Al₂S₃ (R-3c), (0001) facet, 5.4 Å slab by r²SCAN → E_vac − E_VBM 6.2 eV
K₂NaGaAs₂ (C2/c), Pb substitutional on Ga, sublattice concentration 1/4 by r²SCAN (remark: doubtful) → total magnetization of the cell 0.227 Bohr magnetons, largest single-site spin moment (m_max) 0.020 Bohr magnetons
cubic GaN, (110) facet, 9.7 Å slab by r²SCAN (remark: doubtful: it includes the strain energy of another functional's geometry) → surface energy 2.0 J/m2
alpha-Sn, (111) facet, hydrogen-terminated film, 15.1 Å thick by optB88-vdW → N(E) within ~0.2 eV of E_F 0.034 states/eV per atom, γ (relative to bulk and molecular H₂) 0.439 J/m2
InGaAlP₃ (P3m1), (11-20) facet, 4.0 Å slab by WC → calculated E_g (direct) 2.011 eV
NaBiS₂ (R-3m), (11-20) facet, 4.0 Å slab by PBEsol → E_vac − E_VBM 4.9 eV
CoNi2Si6 (P-3m1), (10-10) surface, 6.6 Å film by vdW-DF (remark: doubtful: it includes the strain energy of another functional's geometry) → surface energy 1.4 J/m2
Sc₂Ge₂Te₅ (P-3m1), Br substitutional on Te (next to 6 Ge), sublattice concentration 1/20 by rev-vdW-DF2 (remark: doubtful) → total magnetization of the cell 0.265 Bohr magnetons, largest single-site spin moment (m_max) 0.012 Bohr magnetons
ordered Ga₀.₇₅Al₀.₂₅As₀.₇₅Sb₀.₂₅ (Pm) by HSE03 → calculated largest eigenvalue gap in the neighborhood of the Fermi level 0.394 eV, calculated highest occupied to lowest unoccupied eigenvalue gap 0.394 eV
V₂HfMoO₈ (Cmmm), Ni substitutional on vanadium, sublattice concentration 1/4 by PBE (remark: doubtful) → ΔE_sub 3.9 eV
L11 CoPt (R-3m), Zn substitutional on Co, Zn doping level: 6.25% by PBEsol → N(E) within ~0.4 eV of E_F 1.100 states/eV per atom, spin polarisation of the electronic states near the Fermi level -59.81 %, total magnetization of the cell 30.71 Bohr magnetons, largest single-site spin moment (m_max) 1.823 Bohr magnetons
Lu8Te (P-62m) by r²SCAN → mean atomic volume 28 Å³/atom; vs lab value: volume = 28.74 Å³/atom (diffraction)
ordered Mg₀.₄Cd₀.₄Hg₀.₂S (R3m), (11-20) facet, 8.2 Å slab by PET-MAD-S 1.6 (machine-learned potential) → surface energy 0.5 J/m2
ordered Hf₀.₅Ti₀.₅O₂ (P2₁/m), (010) facet, 7.7 Å slab by HSEsol → calculated E_g (direct) 5.458 eV
PdSn (Pnma), (010) facet, 5.9 Å slab by PBEsol → nearest-neighbor distance averaged over all atoms 2.639 Å, extent of the slab's atomic coordinates along the surface normal 3.885 Å, shortest interatomic distance 2.621 Å
Ge₇Si₅ (C2), Ga substitutional on Si (next to 2 Ge and 2 Si), Ga doping level: 10% by r²SCAN+rVV10 → calculated largest eigenvalue gap in the neighborhood of the Fermi level 0.625 eV, calculated highest occupied to lowest unoccupied eigenvalue gap 0.000 eV
In₅Al₂P₇ (R3m), neutral interstitial Cu atom, 42-atom supercell, elemental reference states by SevenNet-l3i5 (machine-learned potential) → formation enthalpy 0.8 eV
ferroelectric LiNbO₃ (R3c), (11-20) facet, 5.1 Å slab by HSE06@PBE → E_vac − E_VBM 7.5 eV
CrWMo2O12 (P4) by revPBE (remark: doubtful: it includes the strain energy of another functional's geometry) → ΔH_f -1.7 eV per atom
Hf₂ZrTaSi₈ (C222) by WC → N(E) within ~0.4 eV of E_F 0.251 states/eV per atom
zircon-type LuPO4 (I41/amd) by r²SCAN → a-axis lattice constant 6.798 Å, length of lattice vector c 5.965 Å, crystal density 6.506 g/cm3, nearest-neighbor distance averaged over all atoms 1.658 Å, shortest interatomic distance 1.538 Å; vs lab value: a = 6.798, c = 5.961 Å (zircon), density = 6.53 g/cm³
AgInS₂ (C2/m) by r²SCAN+D4 → mean atomic volume 20 Å³/atom; vs lab value: AgInS2 (R-3m): volume = 19.76 Å³/atom (diffraction)
NaYAsBr (R3m), (11-20) surface, 12.4 Å film by PET-OMat-S (machine-learned potential) → surface energy 0.6 J/m2
RuCuAl₂ (Cmme), (110) facet, 6.5 Å slab by PET-OMAD-S (machine-learned potential) → surface energy 1.8 J/m2